Compound; Space group; Case; Method; Computed E_gap [eV]; observed
InB3NP3; Pm; at 3 GPa; LAK; 0.00; -
Hf1 Ir2 Sc1; Fm-3m; -; r²SCAN+rVV10; 0.00; -
Al1 Mo6 Nb1; P4/mmm; +4.5% (001) biaxial strain; r²SCAN; 0.00; -
Ca2 O4 V1; I4/mmm; -; GGA-PBEsol; 0.00; -
Ba1 Cu2 Ge1 Sn1; I4mm; +2.4% (001) biaxial strain; HSE; 0.00; -
KAlTe2; P42/m; +1.5% biaxial strain in the (001) plane; WC; 2.12; -
HfMn2Hg3; P4/mmm; -; HSE03; 0.00; -
Cd8 S3 Se1 Te4; C2; -; HSE; 1.55; -
Cr2B; Fddd; -; r²SCAN+rVV10; 0.00; band gap = 0 eV (a metal, no gap)
N4 U1 W1; P4/mmm; +1.5% biaxial strain parallel to (001), zero out-of-plane strain; WC; 0.00; -
ZrSn3SSe7; Cm; -; HSE; 0.45; -
Y2Pt3Pd3; Pmmm; -; LDA (VWN); 0.00; -
Ag5 F2 O4 P1; Amm2; under uniaxial strain of +3% in the [100] direction, other dimensions fixed; HSE; 1.71; -
Co1 Fe2 Zr3; P4/mmm; -; PBEsol+DMFT; 0.00; -
β-gallium sesquiselenide; -; -; HSE; 2.12; band gap = 1.98 eV (β, 300 K, indirect, optical absorption)
RhSn2; Cmce; +2% uniaxial strain along [100]; PBEsol+DMFT; 0.00; unstrained RhSn2 (C16, I4/mcm): band gap = 0 eV (a metal, no gap)
Cd1 Mo1 Ti2; P4/mmm; -; vdW-DF-C09; 0.00; -
antiperovskite Sr3GeO; Pnma; +0.75% (001) biaxial strain; HSE; 0.87; -
elpasolite Cs2KAlF6; -; -; DFT-LDA; 6.70; -
Ca2 Cr1 O4; I4/mmm; without spin polarization; HSE; 0.00; -
ZrRuCoIn; F-43m; -; vdW-DF2; 0.00; -
Y3NbO7; Cmcm; -; PBE0; 5.22; -
chalcopyrite magnesium silicon arsenide; -; +1.5% shear deformation between [100] and [001]; GW (G0W0@r²SCAN); 1.87; unstrained MgSiAs2 (I-42d): band gap = 1.83 eV
NiAs-type baria; -; under 8 GPa; DD-PBE0; 4.16; BaO (rocksalt, Fm-3m) at ambient pressure: band gap = 4.0 eV